Computed values

r²SCAN+rVV10 predicts that Ga2 Hg1 Se1 Te3 (space group P1) has a calculated smallest direct gap of 1.068 eV.

r²SCAN gives Ca2 Co1 Rh3 (space group R-3m) a magnetization M of 0.36 μ_B/atom.

MACE-MPA-0 (machine-learned potential) gives As3 Fe4 P1 Te4 (space group P1) an E_form of -0.24 eV atom⁻¹.

PBEsol gives LiAgGa2Te4 (space group I-4) a calculated smallest direct gap of 1.040 eV.

HSE06 predicts that Cd6 Se7 Zn1 (space group R3m) has a calculated smallest direct gap of 1.511 eV.

HSE06 gives Ba1 O4 Pb3 (space group I4mm) a mass per unit volume of 7.530 g cm⁻³, an average nearest-neighbour interatomic distance of 2.325 Å, a lattice constant a of 5.811 Å, a length of lattice vector c of 10.75 Å and a mean Ba-site bond distance (CN = 4) of 2.530 Å.

r²SCAN+rVV10+SOC gives In1 Mg1 Pt1 (space group F-43m) a volume per atom of 20.7 Å³/atom.

PET-OMat-S (machine-learned potential) gives C1 N1 Nb1 Ti1 (space group P-6m2) a bulk elastic modulus of 249 GPa.

r²SCAN predicts that As2 Ga3 In1 Sb2 (space group R3m) has a density of electronic states g(E) within roughly 0.2 eV on either side of the Fermi level of 0.023 states/eV per atom.

r²SCAN predicts that Al1 As3 Ga2 In1 Sb1 (space group Cm) ((100)-plane biaxial strain: +1%) has a volume per atom of 26.0 Å³/atom.

PBEsol predicts that Al1 Cu2 Hf1 (space group P6_3/mmc) has a density of electronic states g(E) within roughly 0.2 eV on either side of the Fermi level of 0.328 states/eV per atom, a G_Hill of 80.39 GPa, an E_VRH of 203.9 GPa, a C11 of 254.4 GPa, a C12 of 100.2 GPa and a C13 of 84.73 GPa.

LDA predicts that cubic zirconium dioxide (space group Fm-3m) has a volume per atom of 10.7 Å³/atom. When it is measured, the volume is 11.34 Å³/atom (diffraction).

PBEsol gives C4 Si3 Zr1 (space group P-4m2) (remark: doubtful: the cell is unstable against strain in DFT) a C11 of 403.3 GPa, a C12 of 40.18 GPa, a C13 of 131.4 GPa, a C33 of 330.1 GPa and a C44 of -61.73 GPa.

r²SCAN+D4 predicts that Ag3 K3 P2 (space group R-3m) (remark: without LO-TO splitting) has a top zone-centre optical mode of 318 cm^-1.

PBEsol predicts that Au1 C1 V2 (space group R-3m) has a density of electronic states g(E) within roughly 0.2 eV on either side of the Fermi level of 0.583 states/eV per atom, an average Fermi velocity of 3.541 10⁵ m/s, a G_Hill of 108.2 GPa, an E_VRH of 277.7 GPa, a C11 of 373.4 GPa and a C12 of 122.2 GPa.

PET-MAD-S 1.6 (machine-learned potential) predicts that Cd2 Hg4 S1 Te5 (space group P3m1) has a volume per atom of 33.8 Å³/atom.

LDA gives B1 Be2 F2 Fr1 O3 (space group R32) an electron band mass of 0.44 mₑ.

r²SCAN gives Al1 Au1 Te2 (space group I-42d) a volume per atom of 30.0 Å³/atom.

r²SCAN gives Al1 Cu1 Mg2 S4 (space group I-4) (remark: doubtful) a hole eff. mass (directional harmonic avg.) of 1.855 mₑ.

GW (G0W0@r²SCAN) gives Ge2 Hf2 Ni1 Pt1 (space group R3m) (at the lattice parameters of Ti2PtNiGe2) a calculated smallest direct gap of 1.769 eV.

HSE06 predicts that Ni1 Si1 Sr1 (space group P4/nmm) ((001)-plane biaxial strain: -1%) has a density of electronic states g(E) within roughly 0.2 eV on either side of the Fermi level of 0.482 states/eV per atom, a strain energy of 1.144 meV atom⁻¹ and a mean in-plane stress σ_∥ (positive = tensile) of -0.942 GPa.

SevenNet-0 (machine-learned potential) predicts that BaAu2GaGe (space group I-4m2) has a bulk elastic modulus of 64 GPa.

PBEsol predicts that Co1 Ge2 Hf1 (space group P4/nmm) ((110)-plane biaxial strain: +4.5%) has a density of electronic states g(E) within roughly 0.2 eV on either side of the Fermi level of 0.568 states/eV per atom, a strain energy of 53.36 meV atom⁻¹ and a mean in-plane stress σ_∥ (positive = tensile) of 11.31 GPa.

HSE06 predicts that Ga1 Pt1 Zr1 (space group P6_3/mmc) (-0.75% axial strain in the [11-20] direction) has a density of electronic states g(E) within roughly 0.2 eV on either side of the Fermi level of 0.510 states/eV per atom, a strain energy of 0.654 meV atom⁻¹ and a uniaxial stress (tension positive) of -1.774 GPa.

MS-PBEl gives L12 TiCo3 (space group Pm-3m) (remark: doubtful) a calculated band gap of 0.00 eV.

MS-B86bl predicts that Ra1 S1 Sr1 Te1 (space group R3m) (+3% axial strain in the [0001] direction) has a volume per atom of 38.0 Å³/atom.

PET-OMat-S (machine-learned potential) gives BiGaSO6 (space group P312) a bulk elastic modulus of 154 GPa.

rev-vdW-DF2 predicts that molybdenum mononitride (MoN) (space group P6_3/mmc) ((10-10)-plane biaxial strain: +1.2%) has a density of electronic states g(E) within roughly 0.2 eV on either side of the Fermi level of 0.398 states/eV per atom.

SevenNet-0 (machine-learned potential) predicts that Cr2 Mn1 Mo3 V6 (space group Cmmm) has an E_form of -0.16 eV atom⁻¹.

PBEsol gives SrMgAg5 (space group I-4m2) (+1.5% uniaxial strain along [001]) a density of electronic states g(E) within roughly 0.2 eV on either side of the Fermi level of 0.400 states/eV per atom, a strain energy of 1.309 meV atom⁻¹ and a uniaxial stress (tension positive) of 1.420 GPa.

HSE06 predicts that Ca2 N1 Pt1 Zn1 (space group P4/mmm) has a calculated band gap of 0.00 eV.

G0W0+BSE predicts that Mg2 S1 Se1 (space group P-4m2) has a refractive index at 589 nm including excitonic effects of 2.276.